Tl3Tb2ErSe6 (C2/m) by r2SCAN+rVV10 -> formation enthalpy -1.61 eV/atom
Li2Cu2ZrSe4 (C2/m, No. 12) by r2SCAN meta-GGA -> formation enthalpy -1.06 eV/atom
PdAu3 (I4/mmm, No. 139) by r2SCAN meta-GGA -> formation enthalpy -0.09 eV/atom [experiment: PdAu3 (alloy, Fm-3m): formation enthalpy = -32 kJ/mol (298 K, direct reaction calorimetry)]
Y2Fe3Rh (P63/mmc) by r2SCAN meta-GGA -> formation enthalpy -0.21 eV/atom
Ta2Nb3Mo3 (Immm, No. 71) by r2SCAN meta-GGA -> formation enthalpy -0.11 eV/atom
La8Ir3 (R-3, No. 148) by r2SCAN meta-GGA -> formation enthalpy -0.52 eV/atom
YRh2Cu3 (P6/mmm, No. 191) by r2SCAN meta-GGA -> formation enthalpy -0.29 eV/atom
ordered MgHf0.5Zr0.5 (P4mm, No. 99) by r2SCAN meta-GGA -> formation enthalpy -0.01 eV/atom